Calculated properties

- Na4Mn4PAs3 (P4mm), -0.8% biaxial strain in the (100) plane: PBEsol cell parameter along the c axis 13.84 Å, ρ_calc 4.290 g/cm3, avg. NN distance rNN 2.620 Å, minimum distance from Na to its nearest neighbors 3.001 Å, distance from sodium to the furthest atom in its first coordination sphere 3.475 Å, strain perpendicular to the (100) plane 0.333 %
- Ti₂ZrPb₃O₉ (Pmm2), +1.6% biaxial strain in the (001) plane: PBE (remark: doubtful) cell parameter along the c axis 4.450 Å
- Fe₂CaSrO₆ (P4/mmm), +3% biaxial strain in the (100) plane: PBE cell parameter along the c axis 7.855 Å, ρ_calc 4.830 g/cm3, avg. NN distance rNN 2.069 Å, minimum distance from Ca to its nearest neighbors 2.658 Å, distance from calcium to the furthest atom in its first coordination sphere 2.752 Å, strain perpendicular to the (100) plane -2.304 %
- FeNiTe2 (P-3m1), -4.5% biaxial strain in the (10-10) plane: PBEsol cell parameter along the c axis 4.978 Å, ρ_calc 9.442 g/cm3, avg. NN distance rNN 2.506 Å, minimum distance from Ni to its nearest neighbors 2.489 Å, distance from nickel to the furthest atom in its first coordination sphere 2.653 Å, strain perpendicular to the (10-10) plane 4.309 %
- LaSb₂As₃ (P-6m2), +0.75% biaxial strain in the (10-10) plane: r2SCAN cell parameter along the c axis 10.78 Å, ρ_calc 6.302 g/cm3, avg. NN distance rNN 2.947 Å, minimum distance from As to its nearest neighbors 2.907 Å, distance from arsenic to the furthest atom in its first coordination sphere 3.085 Å, strain perpendicular to the (10-10) plane -0.719 %
- Al₃LuO₆ (R3): PBE (remark: doubtful) cell parameter along the c axis 13.39 Å, average nearest-neighbor distance at the 6-coordinate Lu site 2.246 Å
- In₂PBi (R3m), -0.8% uniaxial strain along [11-20]: PBEsol cell parameter along the c axis 22.13 Å, ρ_calc 6.250 g/cm3, avg. NN distance rNN 2.640 Å, minimum distance from Bi to its nearest neighbors 2.825 Å, distance from bismuth to the furthest atom in its first coordination sphere 2.913 Å, average strain perpendicular to the loading direction 0.282 %
- NiCo₃Si₈ (R-3m), +0.5% uniaxial strain along [11-20]: PBE cell parameter along the c axis 37.22 Å, ρ_calc 4.926 g/cm3, avg. NN distance rNN 2.302 Å, minimum distance from Ni to its nearest neighbors 2.337 Å, distance from nickel to the furthest atom in its first coordination sphere 2.383 Å, average strain perpendicular to the loading direction -0.155 %
- 8H-SiC (P63mc), -1.5% biaxial strain in the (10-10) plane: PBEsol cell parameter along the c axis 19.85 Å, ρ_calc 3.296 g/cm3, avg. NN distance rNN 1.868 Å, minimum distance from Si to its nearest neighbors 1.866 Å, distance from silicon to the furthest atom in its first coordination sphere 1.882 Å, strain perpendicular to the (10-10) plane 0.552 % [observed: unstrained SiC (8H, P63mc): a = 3.079, c = 20.147 Å (300 K); unstrained SiC (α, P63mc): density = 3190 kg/m³ (ceramic)]
- Al₂GaInN₄ (P-42m), +1% uniaxial strain along [100]: PBE cell parameter along the c axis 4.576 Å, ρ_calc 5.021 g/cm3, avg. NN distance rNN 1.962 Å, minimum distance from Ga to its nearest neighbors 1.995 Å, distance from gallium to the furthest atom in its first coordination sphere 1.995 Å, average strain perpendicular to the loading direction -0.348 %
- stannous sulfide (R3m): rev-vdW-DF2 (remark: doubtful) cell parameter along the c axis 10.07 Å
- Ga₂TeSe (P-6m2), -2% uniaxial strain along [11-20]: PBE+D3(BJ) cell parameter along the c axis 16.34 Å, ρ_calc 5.336 g/cm3, avg. NN distance rNN 2.505 Å, minimum distance from Se to its nearest neighbors 2.510 Å, distance from selenium to the furthest atom in its first coordination sphere 2.528 Å, average strain perpendicular to the loading direction 0.436 %
- GaAl (R-3m): PBE (remark: doubtful) cell parameter along the c axis 13.80 Å
- SnPbSeTe (P4/mmm), +1.5% uniaxial strain along [100]: PBE cell parameter along the c axis 6.312 Å, ρ_calc 6.962 g/cm3, avg. NN distance rNN 3.156 Å, minimum distance from Pb to its nearest neighbors 3.156 Å, distance from lead to the furthest atom in its first coordination sphere 3.172 Å, average strain perpendicular to the loading direction -0.450 %
- MoTiN (I4₁md), +1.2% uniaxial strain along [100]: PBEsol cell parameter along the c axis 8.046 Å, ρ_calc 7.357 g/cm3, avg. NN distance rNN 2.037 Å, minimum distance from N to its nearest neighbors 2.023 Å, distance from nitrogen to the furthest atom in its first coordination sphere 2.122 Å, average strain perpendicular to the loading direction -0.389 %
- Ga₂NAs (P3m1), -1% biaxial strain in the (10-10) plane: PBE cell parameter along the c axis 6.037 Å, ρ_calc 5.513 g/cm3, avg. NN distance rNN 2.106 Å, minimum distance from Ga to its nearest neighbors 1.962 Å, distance from gallium to the furthest atom in its first coordination sphere 2.181 Å, strain perpendicular to the (10-10) plane 0.875 %
- Pb₃Ag (I4/mmm), +1.5% biaxial strain in the (100) plane: PBEsol cell parameter along the c axis 9.675 Å, ρ_calc 11.38 g/cm3, avg. NN distance rNN 3.291 Å, minimum distance from Ag to its nearest neighbors 3.282 Å, distance from silver to the furthest atom in its first coordination sphere 3.456 Å, strain perpendicular to the (100) plane -2.912 %
- MoSSe (P-6m2), -1.5% uniaxial strain along [11-20]: PBE+D3(BJ) cell parameter along the c axis 12.41 Å, ρ_calc 6.284 g/cm3, avg. NN distance rNN 2.456 Å, minimum distance from S to its nearest neighbors 2.405 Å, distance from sulfur to the furthest atom in its first coordination sphere 2.417 Å, average strain perpendicular to the loading direction 0.268 %
- Mo₃WTaP₅ (P3m1), -1.6% biaxial strain in the (10-10) plane: PBEsol cell parameter along the c axis 15.80 Å, ρ_calc 9.464 g/cm3, avg. NN distance rNN 2.428 Å, minimum distance from W to its nearest neighbors 2.425 Å, distance from tungsten to the furthest atom in its first coordination sphere 2.442 Å, strain perpendicular to the (10-10) plane 1.436 %
- Nb₃Zr₂C₂N₃ (I4mm), +3% biaxial strain in the (100) plane: PBE cell parameter along the c axis 23.45 Å, ρ_calc 7.258 g/cm3, avg. NN distance rNN 2.249 Å, minimum distance from C to its nearest neighbors 2.208 Å, distance from carbon to the furthest atom in its first coordination sphere 2.411 Å, strain perpendicular to the (100) plane -1.953 %
- hcp zirconium, +3% biaxial strain in the (10-10) plane: PBE cell parameter along the c axis 5.329 Å, ρ_calc 6.301 g/cm3, avg. NN distance rNN 3.185 Å, minimum distance from Zr to its nearest neighbors 3.185 Å, distance from zirconium to the furthest atom in its first coordination sphere 3.319 Å, strain perpendicular to the (10-10) plane -2.604 % [observed: unstrained Zr (P63/mmc): a = 3.231, c = 5.148 Å; unstrained Zr (hcp, P63/mmc): density = 6.51 g/cm³ (293 K)]
- WIrO6 (P4/mmm), -0.5% biaxial strain in the (100) plane: PBE cell parameter along the c axis 3.771 Å, ρ_calc 7.227 g/cm3, avg. NN distance rNN 1.890 Å, minimum distance from Ir to its nearest neighbors 1.885 Å, distance from iridium to the furthest atom in its first coordination sphere 1.895 Å, strain perpendicular to the (100) plane 0.396 %
- ilmenite-type ZnTiO3 (R-3), +2.4% biaxial strain in the (11-20) plane: PBEsol cell parameter along the c axis 14.16 Å, ρ_calc 5.091 g/cm3, avg. NN distance rNN 1.896 Å, minimum distance from Ti to its nearest neighbors 1.854 Å, distance from titanium to the furthest atom in its first coordination sphere 2.105 Å, strain perpendicular to the (11-20) plane -1.968 % [observed: unstrained ZnTiO3 (R-3): density = 5.16 g/cm³; unstrained ZnTiO3 (ilmenite, R-3): a = 5.08, c = 13.933 Å]
- Ti₄CN (I-4m2), -1% uniaxial strain along [100]: PBEsol cell parameter along the c axis 8.830 Å, ρ_calc 4.758 g/cm3, avg. NN distance rNN 2.060 Å, minimum distance from Ti to its nearest neighbors 2.051 Å, distance from titanium to the furthest atom in its first coordination sphere 2.091 Å, average strain perpendicular to the loading direction 0.212 %